monoclinic SrIn2O4 [P2_1/m, No. 11] / DFT-HSE06 / mean atomic volume: 14.7 Å3/atom [experimental value: SrIn2O4 (Pnma): volume = 13.10 Å³/atom (diffraction)]
orthorhombic WMoIrCo [Pmmm, No. 47], biaxial ε∥ = -1.2%, (001) plane / DFT-r2SCAN / mean atomic volume: 13.7 Å3/atom
1T-HfTe2 [P-3m1, No. 164], external pressure of 0.5 GPa / rev-vdW-DF2 / mean atomic volume: 30.4 Å3/atom
orthorhombic AlBAsSb [Pmm2, No. 25], biaxial ε∥ = +0.5%, (001) plane / DFT-r2SCAN / mean atomic volume: 21.0 Å3/atom